DFT results

Ni-Cu-Al compound NiCuAl (Cmcm, orthorhombic) by optB88-vdW → DOS near E_F (about ±0.2 eV) 0.296 states/eV per atom
CdIn2Te4 (I4/m) by r2SCAN (remark: without LO-TO splitting) → highest-frequency Γ mode without LO–TO splitting 187 cm-1; vs lab value: CdIn2Te4 (I-42m): highest zone-centre phonon 169 cm⁻¹ (infrared reflectivity)